Simulation summary

formula; space group; system; theory; result; observed
Tm13In2; C2/m; (100) surface; r2SCAN; surface energy γ 1.17 J/m²; -
Pt₆AlSn; #123; (001)-oriented surface; r2SCAN; surface energy γ 1.74 J/m²; -
Bi₃RuO₇; #20; -; r2SCAN; "degree of elongation of the equilibrium particle shape 1; flatness of the minimum-surface-energy crystal shape 1.082; relative area of the most exposed facet family in the Wulff construction 33 %; surface energy weighted by Wulff facet area fractions 0.62 J/m²; energy of formation for a particle 5 nanometres in size -1.165 eV atom⁻¹; sphericity Ψ of the equilibrium particle shape 0.95"; -
Ca₂AgSbO₆; #11; -; r²SCAN+rVV10; "theoretical density 5.34 g/cm³; decomposition energy (negative if stable) 51 meV atom⁻¹; cohesive energy (E_coh) 4.77 eV atom⁻¹"; -
Al₂IrO₆; #150; -; a learned potential, on slabs that it relaxed and DFT didn't; "mean surface energy γ of the equilibrium morphology (slabs relaxed by ML force field, not by DFT) 1.428 J/m²; fractional contribution of the dominant facet family to the Wulff surface area, using MLFF-relaxed rather than DFT-relaxed slabs 34 %; Wulff shape flatness (MLIP-relaxed slabs, no DFT relaxation) 1.4; Wulff shape elongation (MLIP-relaxed slabs, no DFT relaxation) 1; Wulff particle sphericity Ψ (surface slabs relaxed by a machine-learning force field, not DFT) 0.94"; -
YZr2N3; P-3m1; (01-12) surface, slab: large; RPBE; E_ads(O) from RPBE -0.786 eV; -
La₃₂Co₂Ni₂₂Rh₈C; #42; no spin; r2SCAN; volume 22.7 Å^3/atom; -
HgCd₄S₅; #160; -; HSE06; theoretical band-gap energy 1.51 eV; -
Ir₂OsTe₈; #2; -; r²SCAN+rVV10; "shear modulus 64 GPa; Young's modulus E 154 GPa"; -
Pt₃Si₂; #63; N interstitial defect (Nᵢ); r2SCAN; "binding energy of a single interstitial N atom -0.87 eV; partial atomic volume of a single added N atom 6.9 Å³; change in total magnetic moment of the cell on adding one N atom 0.00 μ_B"; -
V₂O₃; #73; -; r²SCAN+U; enthalpy of formation -2.52 eV atom⁻¹; V2O3 (corundum, R-3c): formation enthalpy -1218.8 kJ/mol (298.15 K, combustion calorimetry)
Na₃Ca₃AlP₄; #186; vanadium on the Al site; r²SCAN, against HSE06's band edges; "donor ionization energy ΔE_D from the conduction band edge 0.87 eV; acceptor ionization energy 1.87 eV; depth ΔE of the deepest defect level from the closer of E_c and E_v 0.87 eV"; -
BiSc₃S₆; #11; -; DD-RSH-CAM with spin-orbit coupling; theoretical band-gap energy 2.17 eV; -
Zr₈CN₂; #12; (001)-oriented surface; r2SCAN; H adsorption energy (r2SCAN) -1.43 eV; -
cubic KTaO₃; -; -; r2SCAN; "shear modulus 136 GPa; Young's modulus E 336 GPa"; shear modulus 124 GPa, Young's modulus 316 GPa
MgBeTe2; I-42d; -; the study of doping limits (r²SCAN+rVV10, against HSE06's band edges); "n-type doping limit below the CBM 0.576 eV; VBM-referenced Fermi energy at the hole-doping limit -0.30 eV"; -
Zn₂SiS₄; #121; neutral S vacancy defect (Vac_{S}), S-rich; r2SCAN; ΔE_f 3.15 eV; -
Rb₂TiTeO₆; #146; -; derived from HSE06, and from the study of self-trapping (r²SCAN, with the carrier's self-interaction removed), with any spin-orbit correction; theoretical bandgap with any SOC correction, minus the depth of the electron polaron level 2.82 eV; -
Sc₅ZrN₄; #12; -; r²SCAN+rVV10; "shear modulus 110 GPa; Young's modulus E 267 GPa"; -
Sr2NdRuO6; C2/m; U: 5, valence: 3; r²SCAN+U, with Nd³⁺ and U = 5 eV; "energy position of the topmost occupied 4f state from r²SCAN+U -2.5 eV; lowest empty 4f level in r2SCAN+U 4.3 eV"; -
ScIn(BO₃)₂; #148; gap: HSE06, wavelength: 589, thickness: 500; an independent-particle absorption spectrum (r²SCAN, shifted to HSE06's gap); "theoretical energy of the absorption threshold above the fundamental gap 0.33 eV; real refractive index (589 nm) 1.84; birefringence at 589 nm 0.073"; -
TaFeB₃; #63; -; r2SCAN; "shear modulus 213 GPa; Young's modulus E 505 GPa"; -
LaSb; #123; (112)-oriented surface; r²SCAN+rVV10; surface energy γ 0.76 J/m²; -
inverse trirutile Cr2WO6; P42/mnm; -; r²SCAN+U; volume 10.4 Å^3/atom; volume 10.28 Å³/atom (diffraction)
orthorhombic Zr₃N₄; -; -; HSE06 with spin-orbit coupling; "difference between the direct and fundamental band gaps (HSE06+SOC) 0.00 eV; E_g(HSE06) − E_g(HSE06+SOC) 0.00 eV"; -
NiNb₂O₆; #15; -; r²SCAN+U+rVV10; compression modulus 46 GPa; -
Au₂(SeO₃)₂(SeO₄); #36; P on the Se site (P_{Se}); the study of a defect in DD-RSH-CAM (in r²SCAN+rVV10's lattice); "DD-RSH-CAM donor transition level below the conduction band minimum 2.71 eV; acceptor charge transition level (CTL) of the defect above E_V in DD-RSH-CAM 3.05 eV; depth of the deepest CTL from the closest band edge (DD-RSH-CAM functional) 1.27 eV"; -
Rb₂TiTe₂Se; #15; -; r²SCAN+rVV10; net spin moment 0.00 μB/atom; -
La₂Mg₃Ag₉; #21; -; r2SCAN; average energy of a set of vacancies 1.01 eV; -
spinel ZnRh₂O₄; -; -; r2SCAN; decomposition energy (negative if stable) -37 meV atom⁻¹; -
Ag₈GaAs₇Se₁₆; #2; -; r²SCANh; volume 22.6 Å^3/atom; -
Cd4BeSe5; I-4; -; r2SCAN; volume 26.0 Å^3/atom; -